HSEsol run on rhombohedral elemental bismuth in R-3m finished: isotropic shear modulus = 20.1 GPa, tensile modulus (isotropic) = 51.5 GPa, orientation-averaged Poisson's ratio = 0.281, C11 = 87.4 GPa, C12 = 27.3 GPa, C13 = 26.4 GPa [measured: shear modulus 12 GPa (cast), Young's modulus 31.7 GPa (298 K), Poisson's ratio 0.33 (α-As type), C11 63.22 GPa (single crystal, ultrasonic pulse echo), C12 24.9 GPa (trigonal, single crystal, 298 K, adiabatic), C13 24.5 GPa (301 K)]
HSEsol run on Na2CdSnS4 in C2 finished: formation energy from the elements = -0.9 eV/atom
RPA run on Hf2Au in I4/mmm, on the r2SCAN structure finished: formation energy from the elements = -0.4 eV/atom
r2SCAN run on Cs2CdGe3S8 in P212121 finished: formation energy from the elements = -0.8 eV/atom
B3LYP run on trigonal Te in P3121, on the r2SCAN+rVV10 structure finished: calculated Eg (direct) = 1.02 eV [measured: band gap 0.33 eV (0 K)]
PBE run on lithium selenogallate in Pna21 finished: formation energy from the elements = -0.9 eV/atom
HSE06+D3, Reuss's bound, as under hydrostatic pressure run on triclinic CuWO4 in P-1 finished: B0 = 103 GPa [measured: bulk modulus 139 GPa]
PBE0 run on CsCl-type TlI in Pm-3m finished: calculated Eg (direct) = 3.26 eV [measured: TlI (Cmcm): band gap 2.8 eV]